First-principles data

Crystal, Space group, System, Method, Remark, Result, expt.
KMnCl3·2H2O, #2, -, r2SCAN + spin-orbit coupling, -, "orbital moments (spins along [0.46 1 −0.66], Mn) 0.005 μB; orbital moments (spins along [0.48 0.40 1], Mn) 0.003 μB", -
BaNi2S4, #11, valence-band holes, HSE06 + spin-orbit coupling, -, Seebeck coefficient at 600 K (doping 1e+18 per cm³) 708 μV/K; Seebeck coefficient at 600 K (doping 1e+19 per cm³) 510 μV/K; Seebeck coefficient at 600 K (doping 1e+20 per cm³) 314 μV/K; Seebeck coefficient at 600 K (doping 1e+21 per cm³) 137 μV/K, -
Au4Ge3Sr, #123, Mössbauer signal from 197Au nuclei, DFT (r2SCAN), -, quadrupole splitting (Au) 1.05 mm/s; field gradient Vzz (Au) 9.66 ×10²¹ V/m²; field gradient's asymmetry (Au) 0.41, -
Ge, -, Cu at a substitutional site, hybrid DFT (HSE06), further charges may be stable, zero phonon line (hole capture at charge -2) 0.50 eV; relaxation energy (hole capture at charge -2) 0.09 eV; mean phonon energy (hole capture at charge -2) 27 meV; emission peak if radiative (hole capture at charge -2) 0.41 eV; emission width at 300 K (hole capture at charge -2) 0.17 eV, -
Ba2CoN2, #139, -, DFT (r2SCAN), -, theoretical least direct gap 0.77 eV, -
K4CrPu3S8, R-3m, -, r2SCAN+rVV10, -, theoretical band gap with spin-orbit coupling 0.25 eV, -
AsCu3S3Se, #8, -, GW (G0W0@HSE06), -, theoretical least direct gap 0.74 eV, -
As2CuGa3Se2, #115, -, GW (G0W0@HSE06), -, theoretical band gap 1.27 eV, -
Au2Si2Sr, #139, -, DFT (r2SCAN), -, field gradient Vzz (Au) 4.15 ×10²¹ V/m²; field gradient's asymmetry (Au) 0.00, -
AlAu2Mg2, #127, -, DFT (r2SCAN), -, quadrupole coupling size (Au) 100 MHz; highest NQR line (Au) 50.1 MHz, -
Cl8Hg2NiTl2, #12, -, r2SCAN+U+rVV10, -, energy above hull 39 meV/atom; density 5.71 g/cm³; formation energy with spin-orbit coupling -0.904 eV/atom, -
CuInS4Y2, #63, -, HSE06 + spin-orbit coupling, -, undoped carriers of each sign (600 K) 1.1e+14 per cm³, -
orthorhombic CuS, -, -, r2SCAN + spin-orbit coupling, "The undoped crystal's own electrons and holes change the coefficient by 10 μV/K or more up to 10²¹ per cm³ at 300 K, up to 10²¹ at 600 K and up to 10²¹ at 900 K, and the second set's often at heavier doping and lower temperature too. Those values hang on the overlap, and on giving electrons and holes the same relaxation time. r2SCAN can close a real gap. HSE06 gives these bands no gap", undoped Seebeck coefficient with scattering by density of states (600 K) 3 μV/K, -
AuCaGe2, #63, Mössbauer signal from 197Au nuclei, DFT (r2SCAN), -, quadrupole splitting (Au) -1.42 mm/s; field gradient Vzz (Au) -13.3 ×10²¹ V/m²; field gradient's asymmetry (Au) 0.04, -
amorphous FeCuB (atomic ratio Fe:Cu:B = 61:7:32), -, -, DFT (r2SCAN), a learned potential made the glass, Young's modulus 184.779 GPa, -
rock-salt ILi, -, -, PBE0, without LO-TO splitting, highest zone-center phonon frequency 118 cm-1, "ILi (Fm-3m): highest zone-centre phonon = 144 cm⁻¹ (film, far-infrared transmission)"
CCa4N4, #62, "Ca interstitial, in the growth limit that most favours this defect", r2SCAN with HSE06 band edges, further charges may be stable, formation energy with Fermi level at valence band top (charge +2) 0.09 eV, -
Ruddlesden-Popper Ca2MnO4, #142, -, r2SCAN + spin-orbit coupling, -, "orbital moments (spins along c, Mn) -0.015 μB; orbital moments (spins along a, Mn) -0.014 μB", -
Cu2HgSnTe2S2, Fmm2, -, r2SCAN+rVV10, -, "rms displacement at 298 K (S, a) 0.114 Å; rms displacement at 298 K (S, b) 0.119 Å; rms displacement at 298 K (S, c) 0.119 Å", -
BiClTe/GaSe heterobilayer, -, -, HSE06 with a spin-orbit shift, -, theoretical lower sheet's gap 2.983 eV; theoretical upper sheet's gap 1.337 eV, -
BaSb2Sr2, #164, -, r2SCAN+rVV10 and r2SCAN, -, hole polaron mass 1.2 m_e, -
Ni9Pt2Cu, P4/mmm, -, DFT (r2SCAN), -, field gradient Vzz (Pt) 0.60 ×10²¹ V/m²; field gradient's asymmetry (Pt) 0.00, -
F6InKRb2, #87, valence-band holes, HSE06 + spin-orbit coupling, "The holes are so heavy that they may hop rather than move in bands, which the calculation assumes", Seebeck coefficient at 600 K (doping 1e+18 per cm³) 861 μV/K; Seebeck coefficient at 600 K (doping 1e+19 per cm³) 663 μV/K; Seebeck coefficient at 600 K (doping 1e+20 per cm³) 464 μV/K; Seebeck coefficient at 600 K (doping 1e+21 per cm³) 264 μV/K, -
P-62m TaN(10-10) on C2/c Ba2ZnO3(010), -, -, r2SCAN+rVV10, this method failed a lab check: work of separation, work of separation 1.61 J/m², -